PBEsol predicts that Am (space group I4/mmm) (remark: doubtful) has a cell volume per atom of 23.2 Å^3/atom. Measurements on Am (Fm-3m) find a volume of 29.30 Å³/atom (diffraction).